{"formula": "MgCd5S2Se4", "sg": "R3", "xc": "B3LYP", "computed width of the largest electronic gap close to E_F [eV]": 2.290, "computed E_LUMO − E_HOMO [eV]": 2.290}
{"formula": "α′-digallium trisulfide", "sg": "Cc, #9", "experimental value": "band gap = 3.2 eV", "xc": "DD-RSH-CAM", "computed width of the largest electronic gap close to E_F [eV]": 3.454, "computed E_LUMO − E_HOMO [eV]": 3.454}
{"formula": "Zn2SnSiAs4", "sg": "I-42m", "xc": "CAM-B3LYP", "computed width of the largest electronic gap close to E_F [eV]": 3.250, "computed E_LUMO − E_HOMO [eV]": 3.250}
{"formula": "ordered AgBr0.75I0.25", "sg": "I-42m, #121", "experimental value": "AgBr0.75I0.25 (alloy, Fm-3m): band gap = 2.45 eV (4.2 K, analysis of the indirect optical absorption edge)", "xc": "RS-DDH", "computed width of the largest electronic gap close to E_F [eV]": 2.794, "computed E_LUMO − E_HOMO [eV]": 2.794}
{"formula": "Mg2BiPO6", "sg": "Cmcm, #63", "case": "Ge_Bi, 1/4 substitution", "xc": "LC-ωPBE", "computed width of the largest electronic gap close to E_F [eV]": 7.985, "computed E_LUMO − E_HOMO [eV]": 7.985, "total spin moment per cell [μ_B]": 1, "largest local spin magnetic moment μ_spin [μ_B]": 0.204}
{"formula": "fergusonite LaNbO4", "sg": "C2/c", "case": "Sc substituting for La, 25% Sc", "experimental value": "undoped LaNbO4 (monoclinic fergusonite, C2/c): band gap = 4.35 eV (powder, UV-vis diffuse reflectance)", "xc": "rev-vdW-DF2", "computed width of the largest electronic gap close to E_F [eV]": 3.565, "computed E_LUMO − E_HOMO [eV]": 3.565}
{"formula": "delafossite AgAlO2", "sg": "R-3m", "case": "Au substituting for Ag, 1 in 7", "experimental value": "undoped AgAlO2 (3-layer polytype, R-3m): band gap = 3.2 eV (powder, diffuse reflectance)", "xc": "HSEsol", "computed width of the largest electronic gap close to E_F [eV]": 2.628, "computed E_LUMO − E_HOMO [eV]": 2.628}
{"formula": "Li2TiF6 (lithium hexafluorotitanate)", "sg": "P-31m, #162", "case": "v_F^0, 27-site supercell", "xc": "TASK", "computed width of the largest electronic gap close to E_F [eV]": 5.805, "computed E_LUMO − E_HOMO [eV]": 0.000}
{"formula": "ordered PbS0.75Te0.25", "sg": "Pm, #6", "case": "Te_S^0 (site 1 of 3), 32-site supercell", "xc": "PBE0", "computed width of the largest electronic gap close to E_F [eV]": 1.347, "computed E_LUMO − E_HOMO [eV]": 1.347}
{"formula": "Ga2AlN3", "sg": "Pm, #6", "experimental value": "Ga2AlN3 (alloy, P63mc): band gap = 4.09 eV (film, photoluminescence peak)", "xc": "r²SCANh", "computed width of the largest electronic gap close to E_F [eV]": 3.607, "computed E_LUMO − E_HOMO [eV]": 3.607}
{"formula": "Cd3HgZn2Te6", "sg": "P1, #1", "case": "v_Te^0 (site 2 of 6), 36-site supercell", "xc": "GGA-PBEsol", "computed width of the largest electronic gap close to E_F [eV]": 0.865, "computed E_LUMO − E_HOMO [eV]": 0.865}
{"formula": "ZrTiGe2O8", "sg": "P2, #3", "case": "v_Ge^0 (site 2 of 2), 24-site supercell", "xc": "DD-r²SCANH", "remark": "doubtful", "computed width of the largest electronic gap close to E_F [eV]": 1.603}
{"formula": "K5PtAuO2", "sg": "P4/mmm, #123", "case": "H_i^0, 36-site supercell", "xc": "HSE", "computed width of the largest electronic gap close to E_F [eV]": 0.365, "computed E_LUMO − E_HOMO [eV]": 0.000, "total spin moment per cell [μ_B]": 1, "largest local spin magnetic moment μ_spin [μ_B]": 0.132}
{"formula": "Mg2Zn6S7Se", "sg": "P3m1, #156", "case": "In_Zn (site 3 of 6), 1/18 substitution", "xc": "HSE", "computed width of the largest electronic gap close to E_F [eV]": 2.035, "total spin moment per cell [μ_B]": 1, "largest local spin magnetic moment μ_spin [μ_B]": 0.260}
{"formula": "Mg2ZrTiO6", "sg": "P4mm, #99", "case": "Ta_Ti, 1/4 substitution", "xc": "GGA-PBEsol", "remark": "doubtful: the moment doesn't fit the electron count, so bands are partly filled on this k-mesh", "computed width of the largest electronic gap close to E_F [eV]": 3.201, "computed E_LUMO − E_HOMO [eV]": 0.000}
{"formula": "BiSeBr", "case": "As substituting for Se in a sheet, 1 in 12", "xc": "HISS", "computed width of the largest electronic gap close to E_F [eV]": 1.409, "computed E_LUMO − E_HOMO [eV]": 0.893, "total spin moment per cell [μ_B]": 1, "largest local spin magnetic moment μ_spin [μ_B]": 0.431}